crystal	space group	functional	volume [Å3/atom]	experiment
TiOBr	#59	r2SCAN+D4	18.9	volume = 18.77 Å³/atom (diffraction)
Rb2K12Se7	P-6	DFT (r2SCAN)	35.6	-
Sr6Nb2O11	P1	DFT (r2SCAN)	15.4	-
BaAg₂Sn₂	#139	r2SCAN+rVV10	26.5	volume = 26.26 Å³/atom (diffraction)
Cs₂Mg₃SnP₄	#8	HSEsol	27.2	-
Y₂In	#194	revTPSS	27.7	volume = 28.26 Å³/atom (diffraction)
K2PdO2	Immm	DFT (r2SCAN)	16.1	-
Pt₂RhGe	#140	DFT (r2SCAN)	14.8	-
YNi4Cu8	I4/mmm	DFT (r2SCAN)	12.4	-
Au₂SiTe₂Se	#44	r2SCAN+rVV10	27.3	-
Ba₄FeTaO₈	#65	r2SCAN+U	15.8	-
CoTa6C3S6	C2/m	DFT (r2SCAN)	15.0	-
KAlH₂	#63	DFT (r2SCAN)	19.3	-
Sc₃BO₆	#62	DFT (r2SCAN)	10.8	-
majindeite (Mg₂Mo₃O₈)	-	r2SCANh	10.8	volume = 10.93 Å³/atom (293 K, diffraction)
AgZnInSe₃	#20	r2SCAN+rVV10	25.7	-
Ag₂S₃	#43	hybrid DFT (HSE06)	25.6	-
LiInS₂	#33	r2SCAN+rVV10	22.5	volume = 22.43 Å³/atom (diffraction)
In₅P₃S₃	#25	DFT (r2SCAN)	26.8	-
Ti₂NbC₃	#71	DFT (r2SCAN)	10.5	-
Mn3Co3Ga2	Pmmm	DFT (r2SCAN)	12.8	-
B2 ScMg	Pm-3m	DFT (r2SCAN)	23.3	-
AgBF₄	#62	r2SCAN+rVV10	11.4	volume = 12.09 Å³/atom (diffraction)
LuInO₃	#73	hybrid DFT (HSE06)	13.6	-